Computed values

C6H18B10O2 in P-1, #2, (111) facet by the study of adsorption in HSE06+D4 (starting from r²SCAN+rVV10's structures) => HSE06-D4 adsorption energy of CO -0.14 eV
Zr6Ti4Al3Sb3 in P-62m, #189, (0001) facet by r2SCAN => surface energy γ 1.51 J m⁻²
Cu2MgIn2S5 in Cm, #8, V(In)⁰ defect by r2SCAN => net magnetic moment of the vacancy supercell relative to the pristine supercell 2.44 Bohr magnetons
SrRh2B2 in Fddd, #70 by r2SCAN => E_f -0.65 eV/atom
TiCrAs2 in P-3m1, #164, (01-11) facet by r2SCAN => surface energy γ 1.25 J m⁻²
Ag7Sn3 in P21/m, compare: elements by LDA => volume V calculated within the local density approximation (LDA) 18.02 Å3/atom, LDA formation energy -0.011 eV/atom
Ca2Co2I in P63/mmc, #194, (0001) facet, slab: large by RPBE => DFT-RPBE OH adsorption energy -1.67 eV
Ag2GeTeS2 in Cc, #9 by an optimally tuned hybrid (PBE-based) => tuned short-range exact-exchange admixture 30.7 %, mean-square spread of the Wannier orbital chosen for optimal tuning 2.93 Å²
Mn2Os(CN)6 in P-31m by r2SCAN => ρ 3.56 g cm⁻³, energy above the convex hull of competing phases 130 meV atom⁻¹, E_coh per atom 5.97 eV/atom
lead cyanamide in Pnma, #62, scheme: MBD-FI, parts: layers by HSE06 without dispersion (on r²SCAN+rVV10's structures) => HSE06 exfoliation energy without dispersion correction 1.2 meV/Å²
CuGa7As6Te2 in P-4m2 by r2SCAN => r2SCAN high-frequency relative permittivity 12.29
Fe3Al2Ge in P-3m1 by r2SCAN => atomic volume 12.2 Å3/atom
IrPt5 in C2/m, #12 by r2SCAN => bulk modulus K 287 GPa
ordered BeSnSb0.125As1.5P0.375 in C2, #5, (10-1) facet by r2SCAN => IP 4.89 eV
Li2Ba4Cd3P6 in Cmcm by r2SCAN => E_f -0.97 eV/atom
Cu4S3I in P3m1, #156 by r²SCAN+rVV10 => ρ 5.28 g cm⁻³, energy above the convex hull of competing phases 42 meV atom⁻¹, E_coh per atom 3.63 eV/atom, DOS at the Fermi level 0.24 per eV per atom
Zr2ZnAl3 in Cmmm by r2SCAN => bulk modulus K 108 GPa
double perovskite Ba2NiOsO6 by r2SCAN => maximum local magnetic moment 1.71 Bohr magnetons, spontaneous magnetization 0.36 T, abs((N_↑ − N_↓)/(N_↑ + N_↓)) at EF 100 % [experiment: ordered moment = 2.13 μB (for Ni, 5 K, neutron powder diffraction in 45 kOe); Ba2NiOsO6 (P-3m1): saturation moment per atom = 0.071 μB (powder, 5 K, SQUID isothermal magnetization)]
Sr2InGe3 in P3m1, (0001) surface by r2SCAN => surface energy γ 0.71 J m⁻²
CaGa5 in P6/mmm, (0001) surface by r²SCAN+rVV10 => surface energy γ 0.65 J m⁻²
Rb2Mn3S4 in Ibam, #72 by r²SCAN+rVV10 => bulk modulus K 32 GPa
Ba3H5I in Cmcm, #63 by r²SCAN+rVV10 => shear elastic modulus 19 GPa, tensile modulus 47 GPa
MnCoAl5 in Cmcm, #63, (130) facet by r2SCAN => surface energy γ 1.50 J m⁻²
K3TcN3 in P21/c, #14 by an optimally tuned hybrid (PBE-based, with a spin-orbit correction) => offset of the lowest direct gap above the band gap, calculated with the optimally tuned hybrid 0.10 eV
strontium dialuminate in C2/c, #15 by a calculation of effective masses (r²SCAN on HSE06's structure, without spin-orbit coupling) => electron density-of-states effective mass 0.44 m_0, hole density-of-states effective mass 6.53 m_0, average effective mass of holes 2.05 m_0, smallest vertical gap to the next band up among states near the conduction band edge 2.40 eV, electron effective mass in the lightest direction 0.42 m_0, electron effective mass in the heaviest direction 0.45 m_0
ordered Cu2Mg0.125Cd0.875O4 in I-4, #82 by r²SCAN+U => magnetic moment per atom 0.00 Bohr magnetons per atom
LiScS2 in R-3m, #166 by r²SCAN+rVV10 => CBM effective mass 0.60 m_0
Li2Mo3S4 in P1, #1 by HSE06 => theoretical Eg^dir 2.29 eV, theoretical electronic band gap Eg with SOC included 2.16 eV
YMoN3 in Pna21, neutral N vacancy by r2SCAN => net magnetic moment of the vacancy supercell relative to the pristine supercell 0.00 Bohr magnetons
RbGd2CuTe4 in Cmcm by r²SCAN+rVV10 => magnetic moment per atom 0.00 Bohr magnetons per atom
Ni3Ga7 in Im-3m, #229, (211) facet, no spin by r2SCAN => surface energy γ 1.26 J m⁻²
orthorhombic potassium thiocyanate by evGW0 from r²SCAN => minimum direct band gap (evGW0) 7.55 eV